N4 Si2 Zr1 in #160, +1.2% biaxial strain parallel to (0001); PET-OMat-S (machine-learned potential); strain-induced change in total energy: 4.264 meV atom⁻¹; average in-plane stress (tensile positive): 5.232 GPa
B1 C1 Ta4 in #124; PET-OMAD-S (machine-learned potential); modulus of rigidity (Hill average): 142.8 GPa; aggregate Young's modulus Y (VRH): 361.5 GPa; highest Gamma-point phonon wavenumber of the calculated cell: 587.5 cm⁻¹; ΔE vs. I422 order: -15.21 meV atom⁻¹; Poisson's ratio (Voigt–Reuss–Hill average): 0.265; isotropic aggregate V_P: 5.310 km/s
tetragonal K2SnBr6; PET-MAD-S 1.6 (machine-learned potential); formation energy: -1.49 eV/atom [expt.: K2SnBr6 (phase not stated): formation enthalpy -1218 kJ/mol (298 K)]
YBiAlN3 (yttrium bismuth aluminum nitride) in #44, under 4 GPa; r²SCAN; theoretical direct band gap: 1.365 eV
Pb2GeSn in P3m1; WC; electronic DOS in a window of about ±0.2 eV centered on the Fermi energy: 0.584 states/eV per atom; ⟨v_F⟩: 7.335 10⁵ m/s
wurtzite InSb, +1% biaxial strain parallel to (10-10); GGA-PBE; cell volume per atom: 37.0 Å³/atom [expt.: unstrained InSb (F-43m): volume 33.85 Å³/atom (diffraction)]
rock-salt PbTe; PET-MAD-S 1.6 (machine-learned potential); modulus of rigidity (Hill average): 20.13 GPa; aggregate Young's modulus Y (VRH): 51.47 GPa; C11: 105.0 GPa; C12: 5.57 GPa; C44: 9.83 GPa; Poisson's ratio (Voigt–Reuss–Hill average): 0.278 [expt.: shear modulus 23.1 GPa, Young's modulus 58 GPa, C11 107.2 GPa (302 K, ultrasonic pulse-echo), C12 7.68 GPa (rock salt, single crystal), C44 13 GPa (altaite, 298 K), Poisson's ratio 0.256 (isotropic average of measured elastic constants)]
Ge2 N2 O1 in #36; HSE06@PBE; theoretical electronic band gap: 4.29 eV
YAlS3 in R-3c, at 2.5 GPa; PET-OMat-S (machine-learned potential); ΔH relative to Pm-3m: -337.5 meV atom⁻¹
Au2CuSn3 in Cm, -3% biaxial strain in the (010) plane; GGA-PBEsol; electronic DOS in a window of about ±0.4 eV centered on the Fermi energy: 0.358 states/eV per atom; strain-induced change in total energy: 15.68 meV atom⁻¹; average in-plane stress (tensile positive): -4.174 GPa
Tl2LiInCl6 (thallium lithium indium chloride) in #164, uniaxially strained by -1% along [0001]; GGA-PBE; cell volume per atom: 28.5 Å³/atom
MgInAlO4 (magnesium indium aluminum oxide) in #160, under 1.5 GPa; GGA-PBEsol; average electron effective mass: 0.30 mₑ
SrTiO3 (strontium titanium oxide) in #38; r²SCAN; theoretical electronic band gap: 2.25 eV [expt.: SrTiO3 (Pm-3m): band gap 3.2 eV (powder, photoelectrochemical photocurrent spectrum)]
Fe1 Li1 O4 P1 in #148; PET-OMat-S (machine-learned potential) (remark: not the ground state; without LO-TO splitting); highest-frequency Γ mode without LO–TO splitting: 1214 cm⁻¹
Y3AlO6 (yttrium aluminum oxide) in #8; GGA-PBE; crystallographic density D_x: 4.832 g cm⁻³; mean NN distance: 2.063 Å; a-axis lattice constant: 13.80 Å; b: 3.488 Å; length of lattice vector c: 5.983 Å; β (conventional cell): 111.6 degrees
Ba3P4 (barium phosphide) in #43; GGA-PBE; average electron effective mass: 0.73 mₑ
strontiofluorite (SrF2), -1.5% biaxial strain parallel to (001); LDA; theoretical electronic band gap: 7.03 eV
intermetallic Ni4MnAl3 in #229; GGA-PBEsol; electronic DOS in a window of about ±0.2 eV centered on the Fermi energy: 0.565 states/eV per atom; spin polarization P close to the Fermi level: -23.29 %; largest on-site spin moment: 3.261 μB
ordered Sn0.25Ge0.125Si0.625 in #35; TPSS; theoretical direct band gap: 0.248 eV
ZrPt2Se6 (zirconium platinum selenide) in #164; vdW-DF (remark: doubtful: it includes the strain energy of another functional's geometry); formation energy: -0.65 eV/atom
ordered In0.5Al0.5P in #115, uniaxially strained by +1% along [001]; revPBE+D3(BJ); cell volume per atom: 22.3 Å³/atom
SnSi2O6 in C222, on the lattice of GeSi2O6; optB88-vdW; theoretical direct band gap: 3.368 eV
PtP2 (platinum phosphide) in #164; r2SCAN+D3(BJ); cell volume per atom: 14.5 Å³/atom [expt.: PtP2 (Pa-3): volume 15.40 Å³/atom (diffraction)]
MnNiAl in P63/mmc, -1% uniaxial strain along [1-100]; revPBE; magnetization M: 1.08 μB/atom